DFT results

When chalcopyrite copper aluminum sulfide is calculated with revPBE+D3, the K$_{0}$ is 92 GPa. In experiments on it, the bulk modulus is 94 GPa (chalcopyrite).
When stibnite Sb2S3 (Pnma) is calculated with SCAN, Reuss's bound, as under hydrostatic pressure, the K$_{0}$ is 24 GPa. As measured, it has a bulk modulus of 27.2 GPa (300 K, synchrotron powder XRD).
We ran revPBE+D3 on beta-iron monoboride and found that its K$_{0}$ is 311 GPa. When it is measured, the bulk modulus is 248 GPa (powder, X-ray diffraction in a diamond anvil cell to 24 GPa).
We ran SCAN on chromium(III) oxychloride (CrOCl) (Pmmn) and found that its K$_{0}$ is 39 GPa. In the lab, CrOCl (Pmmn) shows a bulk modulus of 29 GPa (orthorhombic FeOCl-type layered ambient phase, single crystal, single-crystal x-ray diffraction in diamond anvil cell).